Simulation summary

* orthorhombic MgSiN2 (Pna2_1, orthorhombic): GGA-PBE hole eff. mass (directional harmonic avg.) 1.395 m_e
* Sc2AlN3 (Imm2, orthorhombic), constrained to the In2AlN3 lattice: LAK hole eff. mass (directional harmonic avg.) 2.198 m_e
* HfPtS4 (P2/m, monoclinic), under uniaxial strain of -3% in the [001] direction: PBE+D3(BJ) hole eff. mass (directional harmonic avg.) 0.530 m_e, E(ε) − E(0) 5.533 meV atom⁻¹, uniaxial stress (+ tensile, − compressive) -2.892 GPa
* Li2HfWO6 (R3): PW91 hole eff. mass (directional harmonic avg.) 2.323 m_e
* LiBS2 (P3m1, trigonal), under uniaxial strain of -1% in the [0001] direction: rev-vdW-DF2 hole eff. mass (directional harmonic avg.) 0.871 m_e, E(ε) − E(0) 0.590 meV atom⁻¹, uniaxial stress (+ tensile, − compressive) -1.263 GPa
* Ruddlesden-Popper Ba3Zr2S7 (I4/mmm, tetragonal), ε_biax = -2.4% in the (001) plane: r2SCAN+D3(BJ)-ATM hole eff. mass (directional harmonic avg.) 0.773 m_e, E(ε) − E(0) 15.58 meV atom⁻¹, avg. in-plane stress (+ = tension) -4.133 GPa
* MgInAlO4 (Imma, orthorhombic): PBE+D3(BJ) hole eff. mass (directional harmonic avg.) 1.424 m_e
* Ge4S2SeTe (Pm, monoclinic), ε_biax = +1% in the (001) plane: rev-vdW-DF2 hole eff. mass (directional harmonic avg.) 0.838 m_e, E(ε) − E(0) 1.220 meV atom⁻¹, avg. in-plane stress (+ = tension) 0.846 GPa
* InGaO3 (R3c, rhombohedral): r²SCAN hole eff. mass (directional harmonic avg.) 1.529 m_e
* LaYO3 (P3m1), +3% biaxial strain in the (10-10) plane: GGA-PBE (remark: doubtful) hole eff. mass (directional harmonic avg.) 2.049 m_e
* MgAl2O4 (R3m): LAK hole eff. mass (directional harmonic avg.) 2.079 m_e
* Bi2Sb4Se6Te3, freestanding sheet, +1.2% in-plane biaxial strain: GGA-PBE hole eff. mass (directional harmonic avg.) 0.943 m_e, E(ε) − E(0) 2.222 meV atom⁻¹, mean in-plane 2D stress (positive = tensile) 0.936 N/m
* Al5PAs4 (R3m, rhombohedral), ε_biax = +1% in the (0001) plane: vdW-DF-cx hole eff. mass (directional harmonic avg.) 0.286 m_e, E(ε) − E(0) 2.304 meV atom⁻¹, avg. in-plane stress (+ = tension) 1.577 GPa
* KLaZr2O6 (Amm2, orthorhombic): GGA-PBE hole eff. mass (directional harmonic avg.) 1.473 m_e
* Ba3Ti2O7 (Fmm2), +2% biaxial strain in the (001) plane: GGA-PBE (remark: doubtful) hole eff. mass (directional harmonic avg.) 1.436 m_e
* SnSi3O8 (C2), -1.2% biaxial strain in the (001) plane: revPBE+D3(BJ) hole eff. mass (directional harmonic avg.) 3.407 m_e
* SnWO5 (Pmn2_1, orthorhombic), ε_biax = -3% in the (001) plane: GGA-PBE (remark: doubtful) hole eff. mass (directional harmonic avg.) 2.084 m_e, E(ε) − E(0) 23.67 meV atom⁻¹
* In5ScN6 (Cm, monoclinic): GGA-PBEsol hole eff. mass (directional harmonic avg.) 0.238 m_e
* Cd7S6Se (R3m, rhombohedral): MS2 hole eff. mass (directional harmonic avg.) 0.440 m_e
* TaSbO5 (I4mm, tetragonal): GGA-PBE (remark: doubtful) hole eff. mass (directional harmonic avg.) 1.534 m_e
* Tl2YAuCl6 (Fm-3m): GGA-PBEsol hole eff. mass (directional harmonic avg.) 0.823 m_e
* AlVO4 (I-4m2): GGA-PBE (remark: doubtful) hole eff. mass (directional harmonic avg.) 1.946 m_e
* Sc2InGaSe6 (R3, rhombohedral): DFT-LDA hole eff. mass (directional harmonic avg.) 0.799 m_e
* half-Heusler LiZnP, biaxially strained by +2% in the (001) plane, cell otherwise fixed: GGA-PBEsol hole eff. mass (directional harmonic avg.) 0.206 m_e, E(ε) − E(0) 5.945 meV atom⁻¹, avg. in-plane stress (+ = tension) 3.166 GPa
* Cu2O (Pn-3m), +3% shear strain between [001] and [110]: DFT-LDA (remark: doubtful) hole eff. mass (directional harmonic avg.) 0.438 m_e [measured: unstrained Cu2O (cuprite, Pn-3m): hole mass = 0.575 m_e (time-resolved cyclotron resonance)]
* BiNbO4 (Cmmm): r²SCAN hole eff. mass (directional harmonic avg.) 0.375 m_e
* cubic double perovskite MgSr2TeO6: GGA-PBE (remark: doubtful) hole eff. mass (directional harmonic avg.) 1.118 m_e
* KAgAlF5 (Pmmm, orthorhombic), applied [001]–[100] shear of +2.25%: PBE+D3 (remark: doubtful) hole eff. mass (directional harmonic avg.) 5.234 m_e
* BaSnGe3O9 (P-6c2): GGA-PBEsol (remark: doubtful) hole eff. mass (directional harmonic avg.) 4.342 m_e
* MgB2SnO6 (R-3): DFT-LDA (remark: doubtful) hole eff. mass (directional harmonic avg.) 2.339 m_e
* AsSbSeTe2 (R3m, rhombohedral): r2SCAN+rVV10 (remark: doubtful) hole eff. mass (directional harmonic avg.) 0.378 m_e
* wurtzite-derived MgGeN2: GLLB-SC hole eff. mass (directional harmonic avg.) 0.709 m_e